First-principles data

1. SiO2 (Ima2): CHGNet 0.3.0 (machine-learned potential) volume 18.4 Å³/atom [expt.: SiO2 (P3221): volume 12.57 Å³/atom (diffraction)]
2. ordered AlSe₀.₇₅S₀.₂₅ (P3m1): r²SCAN+D4 volume 24.2 Å³/atom